SevenNet-l3i5 (machine-learned potential) run on Mg2LaZn2 (I4/mmm), -1% biaxial strain in the (110) plane (remark: without LO-TO splitting) finished: highest optical phonon frequency at Γ = 245 cm^-1
DFT (LDA) run on Ge5Si (I-4m2) finished: calculated lowest direct bandgap = 0.268 eV
DFT-HSE06 run on RbCu2VS4 (Ama2) finished: calculated lowest direct bandgap = 2.271 eV; vs experiment: band gap = 1.45 eV (optical measurement)
r2SCAN+D3(BJ) run on YVS4 (P-1), external pressure of 3 GPa finished: lowest zone-center optical phonon frequency (negative if imaginary) = 87.38 cm^-1
DFT-r2SCAN run on MgCuO2 (Cmme) finished: lattice constant a = 6.025 angstrom, b = 8.224 angstrom, length of lattice vector c = 3.024 angstrom, mass density = 5.313 g/cm^3, average nearest-neighbour interatomic distance = 2.006 angstrom
MACE-MPA-0 (machine-learned potential) run on NaSrTlCl6 (P312) (remark: without LO-TO splitting) finished: highest optical phonon frequency at Γ = 225 cm^-1
MACE-MPA-0 (machine-learned potential) run on WSe3 (Im-3), -1% biaxial strain in the (001) plane finished: V/N = 22.8 Å³ per atom
SOGGA run on InGa2AlAs4 (Pmm2), (100)-plane biaxial strain: +2.4% finished: lowest zone-center optical phonon frequency (negative if imaginary) = 51.22 cm^-1